Calculated properties

crystal  space group  system  method  remark  highest Γ-point phonon frequency [cm^-1]  measured
BaRh3B2  P6/mmm  -  DFT-HSE06  without LO-TO splitting  570  -
GdCuO2  P63/mmc  -3% biaxial strain in the (0001) plane, other dimensions held  DFT-HSE06  without LO-TO splitting  764  -
AuSn  P6/mmm  in the CuSn lattice  DFT-HSE06  without LO-TO splitting  233  -
PbCl2 (lead chloride)  P2_1/m  +1.5% (100) biaxial strain, out-of-plane dimension fixed  DFT-r2SCAN  without LO-TO splitting  187  -
MgCdZn4Se6  Pmm2  -  PET-OMat-S+D3(BJ) (machine-learned potential)  without LO-TO splitting  336  -
wurtzite GaN  P63mc  +4.5% shear strain between [11-20] and [1-100]  DFT-PBEsol  without LO-TO splitting  678  unstrained GaN (P63mc): highest zone-centre phonon = 692 cm⁻¹ (300 K, inelastic x-ray scattering)
AgInTe2O8  C2/m  -  DFT-PBEsol  without LO-TO splitting  791  -
RbLaTl2I6  R3  -  DFT-r2SCAN  without LO-TO splitting  126  -
palmierite-type Ba3Nb2O8  -  (0001) plane strained biaxially by -0.8%  DFT-PBEsol  without LO-TO splitting  848  -
PbHg4Se4Te  I-4m2  -  DFT-r2SCAN  without LO-TO splitting  160  -
MgCd4S5  R3m  -3.6% (11-20) biaxial strain, out-of-plane dimension fixed  DFT-r2SCAN  without LO-TO splitting  405  -
K2NaLiTeSe  I2_12_12_1  -  DFT-PBEsol  without LO-TO splitting  290  -